Simulation summary

[MACE-MPA-0 (machine-learned potential)] La2Cu2O5 (Pbam, no. 55), (010) surface plane, t_film = 10.4 Å: surface energy = 0.5 J/m2
[HSE06] YTiF6 (Fm-3m, no. 225): net moment = 0.1 μB/atom
[r2SCAN+rVV10] t-Se, point defect Mn_Se, 5.56% Mn substitution: calculated gap between filled and empty levels = 0.000 eV
[PET-OMAD-S (machine-learned potential)] Mg3Si2 (P4/mbm, no. 127): bulk modulus = 59 GPa
[PET-OMat-S (machine-learned potential)] VWPd (P4/nmm) (remark: doubtful: the cell and its end members may not have kept one structure): energy of mixing from V2Pd and W2Pd in the P4/nmm structure = 58.19 meV/atom
[LDA] MnCoNi6 (C2/m, no. 12), neutral point defect H_i, periodic cell with 32 atoms: density of states within about 0.4 eV of the Fermi level = 1.418 states/eV per atom, spin polarisation near the Fermi level = -30.06 %, net spin moment of the cell = 31.36 μB, largest spin moment on one atom = 2.974 μB
[r²SCAN] NiAs-type TiSe, point defect W_Ti, on 1 of 18 sublattice sites: density of states within about 0.4 eV of the Fermi level = 0.677 states/eV per atom
[PBEsol] InTe, neutral point defect V_In in a sheet, periodic cell with 36 atoms: net spin moment of the cell = 0.999 μB, largest spin moment on one atom = 0.033 μB
[r²SCAN] HfZr3P4 (Pm-3m, no. 221), neutral point defect V_Zr, 32-atom host supercell, chemical potentials taken from the elemental phases (remark: doubtful): defect formation energy = 2.9 eV
[SevenNet-0 (machine-learned potential)] In2O3 (Pbcn, no. 60): energy of formation = -1.6 eV/atom; vs measured: In2O3 (Ia-3): formation enthalpy -925.8 kJ/mol (298 K, Kubaschewski thermochemical tables)
[PBEsol+DMFT] PrMo2Si2C (P4/mmm, no. 123): largest lasting moment of a d shell in the paramagnet = 0.121 μB, largest instantaneous moment of a d shell = 1.723 μB, mass enhancement of the quasiparticles = 1.102
[r2SCAN+rVV10] ZrNiB4 (Cmmm, no. 65), point defect Pt_Ni, on 1 of 4 sublattice sites: substitution energy = 1.1 eV